Computed values

[PBE] TaOF₃ [#63]: volume per atom = 15.6 Å3/atom
[r²SCAN] PdO [Fm-3m]: volume per atom = 11.5 Å3/atom; vs experiment: PdO (P42/mmc): volume = 12.23 Å³/atom (diffraction)
[r²SCAN] Sc₃Os₃Cu₂Be [#12]: volume per atom = 15.4 Å3/atom
[r²SCAN] ThMnCo₄ [#65]: volume per atom = 15.0 Å3/atom
[r²SCAN] Ti₃Re₄Ni₂ [#139]: volume per atom = 14.0 Å3/atom
[r²SCAN] Mn₉O₈Cl₂ [#115]: volume per atom = 14.6 Å3/atom
[r²SCAN] CsBiF₆ [#225]: volume per atom = 31.0 Å3/atom; vs experiment: CsBiF6 (R-3): volume = 18.78 Å³/atom (diffraction)
[HSE06] Cs2PtICl3 [Amm2]: volume per atom = 41.2 Å3/atom
[r2SCAN+rVV10] 2H-AgAlO₂: volume per atom = 10.9 Å3/atom; vs experiment: volume = 11.09 Å³/atom (diffraction)
[r²SCAN] CsPtP [#14]: volume per atom = 28.5 Å3/atom
[r²SCAN] NiPS [#13]: volume per atom = 15.6 Å3/atom; vs experiment: NiPS (P213): volume = 14.16 Å³/atom (diffraction)
[r²SCAN] SrMo2O7 [P2/c]: volume per atom = 19.3 Å3/atom
[r²SCAN] CeThN₂ [#129]: volume per atom = 16.9 Å3/atom
[HSE06+D3] AgI [#225]: volume per atom = 27.1 Å3/atom; vs experiment: AgI (P6mm): volume = 34.45 Å³/atom (diffraction)
[PBE] Ti₄ReOsPd₂ [#123]: volume per atom = 15.4 Å3/atom
[PBE] CsAgZrSe₃ [#63]: volume per atom = 29.0 Å3/atom
[r²SCAN] KAu₂Bi [#59]: volume per atom = 31.1 Å3/atom
[r2SCAN+rVV10] LiPbBrF₂ [#99]: volume per atom = 19.1 Å3/atom
[r2SCAN+rVV10] Ca₃As₂ [#164]: volume per atom = 28.0 Å3/atom
[r²SCAN] ν-DyBO₃: volume per atom = 11.1 Å3/atom
[r²SCAN] RaSrTh₂O₆ [#31]: volume per atom = 18.0 Å3/atom
[PBE] Cs₂Li₃GaS₄ [#21]: volume per atom = 24.4 Å3/atom
[r²SCAN] KTa2Se6 [C2/m]: volume per atom = 27.2 Å3/atom
[r2SCAN+U] RbCrCl4 [P4/mmm]: volume per atom = 28.9 Å3/atom